First-principles data

According to DFT-r2SCAN, CaPb3 [Pm-3m] has a bulk modulus of 42 GPa.

At the N12 level, AgIn3P2Te2 [P-4m2] shows a bulk modulus of 53 GPa.

According to HISS, Rh2In2Sn [P-3m1] has a bulk modulus of 147 GPa.

According to rev-vdW-DF2, beta-SnSe [Cmcm] has a bulk modulus of 36 GPa. Measurements on SnSe (alpha-SnSe, GeS type, orthorhombic Pnma) find a bulk modulus of 31.1 GPa (synchrotron powder XRD in DAC).

According to HSEsol, Sr4CaCd [P4/mmm] has a bulk modulus of 16 GPa.

At the DFT-r2SCAN level, Cu2MnSiS3Se [Cm] shows a bulk modulus of 79 GPa.

According to GAM, Ga2AsP [Pmc21] has a bulk modulus of 65 GPa.

According to MACE-MPA-0 (machine-learned potential), Y2Pd6Al [C2/m] has a bulk modulus of 109 GPa.

According to DFT-PBEsol, Cs2CdPb [Cmcm] has a bulk modulus of 11 GPa.

According to DFT-r2SCAN, NbIr3Al2 [P4/mmm] has a bulk modulus of 264 GPa.

According to BEEF-vdW, PbGeSi4N8 [I-4] has a bulk modulus of 199 GPa.

At the PET-OMat-S (machine-learned potential) level, Na2MgSnCl6 [R3] shows a bulk modulus of 28 GPa.